PBEsol gives Lu₂LiNaO₄ in I-4m2 a bulk modulus K of 120 GPa.

r2SCAN gives Al₂YLaO₆ in R32 (uniaxially strained by +1% along [0001]) an average volume per atom of 10.6 Å³/atom.

PBE predicts that IrMn₃ in P6₃/mmc (uniaxially strained by +4.5% along [1-100]) has a D(E) averaged from about 0.2 eV below to about 0.2 eV above EF of 1.098 states/eV per atom, a strain energy of 24.49 meV atom⁻¹ and a uniaxial stress σ (positive in tension) of 14.84 GPa.

As measured, SrO (Fm-3m) has a volume of 17.19 Å³/atom (298 K, diffraction). r2SCAN predicts that rock-salt SrO has an average volume per atom of 17.3 Å³/atom.